DFT results

compound & space group & system & lab value & functional & remark & highest Γ-point phonon frequency [cm⁻¹] \\
\hline
RbCaBr3 & Pm-3m & - & - & DFT-LDA & without LO-TO splitting & 240 \\
Ba3MoO6 & C2/m & -0.75% biaxial strain in the (001) plane & - & r²SCAN & without LO-TO splitting & 762 \\
NbVCo$_2$Sb$_2$ & P$\bar{4}$m2, #115 & - & - & MACE-MPA-0 (machine-learned potential) & without LO-TO splitting & 223 \\
V$_2$TaSn & Cmcm, #63 & ε$_{biax}$ = -0.75% in the (001) plane & - & GGA-PBEsol & without LO-TO splitting & 297 \\
Sc$_2$ZnSnO$_6$ & R3, #146 & uniaxially strained by +2% along [0001], zero transverse strain & - & r²SCAN & without LO-TO splitting & 638 \\
Cs$_2$SrOsO$_6$ & Fm$\bar{3}$m, #225 & with the lattice vectors of Rb$_2$SrOsO$_6$ & - & r²SCAN & without LO-TO splitting & 851 \\
RaBi$_2$O$_6$ & P$\bar{3}$1m, #162 & - & - & r²SCAN & without LO-TO splitting & 572 \\
LaCuAs & P63/mmc & on the lattice of LaAgAs & - & optPBE-vdW & without LO-TO splitting & 134 \\
MnCo$_3$Ga$_4$ & P4/mmm, #123 & uniaxially strained by +3% along [001], zero transverse strain & - & GGA-PBEsol & without LO-TO splitting & 246 \\
ordered ZnS$_{0.75}$Te$_{0.25}$ & R3m, #160 & - & - & r²SCAN & without LO-TO splitting & 335 \\
Sr$_2$PdPtP$_2$ & Pc, #7 & - & - & MACE-MPA-0 (machine-learned potential) & without LO-TO splitting & 276 \\
Sc$_6$AlN$_7$ & Immm, #71 & ε$_{biax}$ = -0.8% in the (001) plane & - & GGA-PBEsol & without LO-TO splitting & 694 \\
YRh & P6$_3$/mmc, #194 & - & - & optPBE-vdW & without LO-TO splitting & 182 \\
Zr$_2$Ag$_3$Ge & Pmm2, #25 & - & - & MACE-MPA-0 (machine-learned potential) & without LO-TO splitting & 199 \\
LiTaO3 & Pm-3m & - & - & r²SCAN & without LO-TO splitting & 608 \\
LuScNb$_2$O$_8$ & Cm, #8 & with the lattice vectors of LuAlNb$_2$O$_8$ & - & r²SCAN & without LO-TO splitting & 934 \\
MgZn8 & I4/mmm & - & - & GGA-PBEsol & without LO-TO splitting & 255 \\
YZn$_6$Sb & P4/mmm, #123 & - & - & GGA-PBEsol & without LO-TO splitting & 191 \\
Ta$_4$Nb$_3$V & P4/mmm, #123 & - & - & GGA-PBEsol & without LO-TO splitting & 221 \\
MgV$_2$Br$_6$ & C2/m, #12 & with the lattice vectors of MgV$_2$Cl$_6$ & - & r2SCAN+D3(BJ) & without LO-TO splitting & 323 \\
InSbSSe$_2$ & P3m1, #156 & [11$\bar{2}$0], [1$\bar{1}$00] shear strain component = +4.5% & - & PET-OMAD-S+D3(BJ) (machine-learned potential) & without LO-TO splitting & 238 \\
NbRhAl2 & P4/mmm & - & - & MACE-MPA-0 (machine-learned potential) & without LO-TO splitting & 354 \\
YPd2Al3 & P6/mmm & +3% biaxial strain in the (10-10) plane, other dimensions held & - & GGA-PBEsol & without LO-TO splitting & 427 \\
InTaO$_4$ & F$\bar{4}$3m, #216 & - & InTaO4 (P2/c): highest zone-centre phonon 829 cm⁻¹ (powder, Raman scattering) & r²SCAN & without LO-TO splitting & 1015 \\
SrAu$_2$Ga & R$\bar{3}$m, #166 & - & - & HSE & without LO-TO splitting & 162 \\
BaCo$_2$Si$_2$ & I4/mmm, #139 & - & - & SevenNet-l3i5 (machine-learned potential) & without LO-TO splitting & 359 \\
TlSbF$_4$ & C2, #5 & ε$_{biax}$ = +2% in the (001) plane & - & MACE-MPA-0 (machine-learned potential) & without LO-TO splitting & 494 \\
BeCdSeTe & Pmm2, #25 & ε$_{biax}$ = +1.5% in the (100) plane & - & GGA-PBEsol & without LO-TO splitting & 456 \\
AuCu I & - & uniaxially strained by +2% along [110], zero transverse strain & - & EAM (force field) & without LO-TO splitting & 188 \\
Na$_2$CsNbO$_4$ & I$\bar{4}$2m, #121 & under biaxial strain of -3% in the (001) plane, other dimensions fixed & - & GGA-PBEsol & without LO-TO splitting & 816 \\
NaCl-type GaN & - & ε$_{biax}$ = -1% in the (111) plane & unstrained GaN (F-43m): highest zone-centre phonon 552 cm⁻¹ & GGA-PBEsol & without LO-TO splitting & 263 \\
CaPdAgSi$_2$ & I$\bar{4}$m2, #119 & - & - & PET-OMAD-S (machine-learned potential) & without LO-TO splitting & 417 \\